kesterite AgCuSe$_4$SnZn by DFT-PBEsol -> volume 24.1 Å³ per atom
Ge$_2$PbSi [C2/m, monoclinic], under uniaxial strain of +2% in the [010] direction by DFT-r2SCAN -> volume 26.3 Å³ per atom
rock-salt NZr [Fm-3m, cubic], under uniaxial strain of +1.2% in the [001] direction by DFT (LDA) -> volume 11.7 Å³ per atom; vs experimental value: unstrained NZr (Fm-3m): volume 11.99 Å³/atom (diffraction)
Ga$_2$P$_4$SiZn [I-42m, tetragonal] by DFT-PBEsol -> volume 19.4 Å³ per atom